Calculated properties

Measurements on BiSBr (Pnma) find a band gap of 1.88 eV (SbSI type). When demicheleite-(Br) (BiSBr) is calculated with HSEsol, the computed electronic band gap is 2.65 eV.
Measurements on SbTeI (phase not stated) find an optical gap of 1.25 eV (along c, E parallel to c). When SbTeI (space group C2/m) (on the r2SCAN+rVV10 structure) is calculated with an optimally tuned hybrid with spin-orbit coupling, the computed electronic band gap is 1.07 eV.
When pyrite-type MnSe2 (space group Pa-3) is calculated with r²SCANh, the computed electronic band gap is 1.62 eV.
As measured, HgCs2Se2 (Pbam) has an optical gap of 3.0 eV (at an unstated temperature, by diffuse reflectance, on a powder). We ran revPBE on HgCs2Se2 (space group Pbam) and found that its computed electronic band gap is 1.84 eV.
When CdGeP2 (I-42d) is measured, the band gap is 1.72 eV (chalcopyrite, 298 K, direct). When chalcopyrite CdGeP2 (space group I-42d) (on the r2SCAN structure) is calculated with QSGW with the vertex, the computed electronic band gap is 1.68 eV.
Experimentally, MnPSe3 (R-3) has a band gap of 2.29 eV (295 K, optical transmission). We ran r²SCAN0 on MnPSe3 (space group R-3) and found that its computed electronic band gap is 3.64 eV.
Measurements on GaBa2Se4 (P21/c) find a band gap of 1.63 eV (UV/vis/NIR diffuse reflectance). When GaBa2Se4 (space group P2_1/c) (r2SCAN+rVV10 optimized structure) is calculated with HISS, the computed electronic band gap is 2.25 eV.
In the lab, TlSbS2 (P-1) shows a band gap of 1.56 eV (300 K, indirect, reflectivity). We ran r²SCAN+D4 on weissbergite (TlSbS2) (space group P-1) and found that its computed electronic band gap is 1.66 eV.